Calculated properties

Q: What does PBE give for Y4Pd3Sb8 in P-42m?
A: The cell volume per atom is 25 Å³/atom.

Q: What does r2SCAN give for Zn2SnON2 in Cmc21?
A: The cell volume per atom is 13 Å³/atom.

Q: What does r2SCAN give for NaPt2Zn3 in P6/mmm?
A: The cell volume per atom is 17 Å³/atom.

In the lab, ZrNBr (Pmmn) shows a volume of 21.37 Å³/atom (diffraction).
Q: What does r2SCAN+rVV10 give for ZrNBr in P213?
A: The cell volume per atom is 17 Å³/atom.

Task: estimate the HSE06 result for RaCu4SnSe4 in Amm2.
Answer: cell volume per atom 23 Å³/atom

Q: What does r2SCAN give for Sc4Zr2Ru2Al in Immm?
A: The cell volume per atom is 21 Å³/atom.

Q: What does r2SCAN give for LiMn3Se4 in I-42m?
A: The cell volume per atom is 24 Å³/atom.

Q: What does rev-vdW-DF2 give for Li2Ba2LaN3 in P3m1?
A: The cell volume per atom is 20 Å³/atom.

Q: What does r2SCAN give for Pt2Al in Pnma?
A: The cell volume per atom is 15 Å³/atom.

Q: What does r2SCAN+U give for CoMnF6 in R-3?
A: The cell volume per atom is 12 Å³/atom.

Task: estimate the r2SCAN+rVV10 result for ScCr2VS6 in R-3.
Answer: cell volume per atom 18 Å³/atom

Task: estimate the r2SCAN+rVV10 result for BiSn4AsTe4 in R-3m.
Answer: cell volume per atom 31 Å³/atom

Task: estimate the r2SCAN+U result for NaNi2O4 in R-3m.
Answer: cell volume per atom 11 Å³/atom

Q: What does r2SCAN+rVV10 give for NaNiSe2 in R-3m?
A: The cell volume per atom is 19 Å³/atom.

Q: What does r2SCAN+U give for MnOF2 in Cc?
A: The cell volume per atom is 10 Å³/atom.

Q: What does r2SCAN give for NbNi2 in Fd-3m?
A: The cell volume per atom is 13 Å³/atom.

Q: What does r2SCAN give for β-ThNi2P2?
A: The cell volume per atom is 15 Å³/atom.

Q: What does r2SCAN+U give for Rb2CuNiF6 in P4/mbm?
A: The cell volume per atom is 14 Å³/atom.

Task: estimate the PBE result for 321 phase Nb3CAs2.
Answer: cell volume per atom 16 Å³/atom

Task: estimate the r2SCAN+U result for ZnMnF4 in P21/c.
Answer: cell volume per atom 12 Å³/atom

Q: What does r2SCAN give for KMgIr4ZnAs2 in P4/mmm (ISPIN = 1)?
A: The cell volume per atom is 18 Å³/atom.

Task: estimate the PBE result for Hf2O(BO3)2 in Immm.
Answer: cell volume per atom 13 Å³/atom

Task: estimate the r2SCAN result for KLiNiP2 in Cmcm.
Answer: cell volume per atom 19 Å³/atom

Q: What does r2SCAN give for Ba2TaO3(BO3) in P21?
A: The cell volume per atom is 15 Å³/atom.